orthorhombic Sb2Se3 (Pnma), sheet, 1 layer by HSE06@PBE → ionization energy 5.62 eV; vs expt.: Sb2Se3 (orthorhombic, Pbnm setting, Pnma): ionisation energy = 5.13 eV ((100) face, XPS valence band edge and secondary electron cut-off)
rhombohedral BiSbTe3 (R-3m), freestanding sheet, 2-layer slab by r²SCAN+D4 → ionization energy 5.05 eV